Crystal	Space group	Case	Method	Remark	Result	experimental value
orthorhombic Mg$_{2}$PdPt$_{4}$Zn$_{3}$	No. 47	-	DFT (PBEsol)	-	formation energy -0.68 eV per atom	-
monoclinic Tl$_{2}$LaI$_{5}$	No. 11	-	r²SCAN+rVV10	-	volume 39.6 Å³ per atom	-
Li2WO4·H2O	P21	-	r2SCAN meta-GGA	-	formation energy -2.00 eV per atom	-
Bi2HgSn2F4	I4/mmm	-	r2SCAN meta-GGA	-	magnetic moment 0.00 μB per atom	-
NbO2Br	Cm	-	r²SCAN+rVV10	-	formation energy -2.19 eV per atom	-
triclinic CaAs$_{3}$	No. 2	-	r2SCAN meta-GGA	-	volume 23.4 Å³ per atom	volume = 22.86 Å³/atom (diffraction)
MgTeO4	Cmmm	compare: structure	PBE against the same structure	-	energy in PBE above the lower structure in its try's report 18 meV per atom	-
anti-K2NiF4-type Sr$_{4}$P$_{2}$O	-	-	r²SCAN+rVV10	-	binding energy of a hydrogen-like donor 5.80 meV; orbital radius of a hydrogen-like donor 37.7 Å; static permittivity that screens a point charge 32.1	-
rhombohedral Cd$_{2}$SeI$_{2}$	No. 166	-	r²SCAN+rVV10	-	volume 30.1 Å³ per atom	-
monoclinic Na$_{2}$TiO$_{3}$	No. 12	-	HSE06 hybrid DFT	without LO-TO splitting	highest zone-center phonon 650 cm⁻¹	-
orthorhombic Cs$_{3}$PtGe$_{4}$	No. 59	-	r²SCAN+rVV10, from the Fermi surface	-	mean plasma frequency 2.82 eV	-
trigonal Rb$_{2}$Al$_{2}$As$_{2}$O$_{7}$	No. 164	-	the Bethe-Salpeter equation (on r²SCAN's bands)	-	total oscillator strength of the first bright exciton 3.83 per nm³; height of the lowest singlet exciton above the lowest triplet 1063.2 meV; best-polarised oscillator strength of the first bright exciton 5.7 per nm³; binding energy of the lowest singlet exciton by the Bethe-Salpeter equation 1.454 eV; height of the first bright exciton above the lowest singlet 0.000 meV; separation of the lowest singlet from the first that isn't dark 0.000 meV	-
cubic Cs$_{2}$LiFeCl$_{6}$	No. 225	-	r²SCAN+rVV10	-	largest atomic moment 4.00 μB; magnetisation 0.00 T; lead of parallel spins over the best other order -10 meV per magnetic atom	-
tetragonal Zr$_{2}$Bi	No. 139	-	r²SCAN+rVV10	-	density 9.19 g/cm³; energy above competing phases -20 meV/atom; cohesive energy 5.28 eV/atom; states at Fermi level 0.63 per eV per atom	-
orthorhombic YGeH	No. 63	-	r2SCAN meta-GGA	-	magnetic moment 0.00 μB per atom	-
hexagonal InI	No. 194	-	HSE06+D3	-	theoretical least direct gap 1.24 eV; density 5.12 g/cm³; energy above competing phases 93 meV/atom	InI (orthorhombic, Cmcm): density = 5.32 g/cm³ (298 K)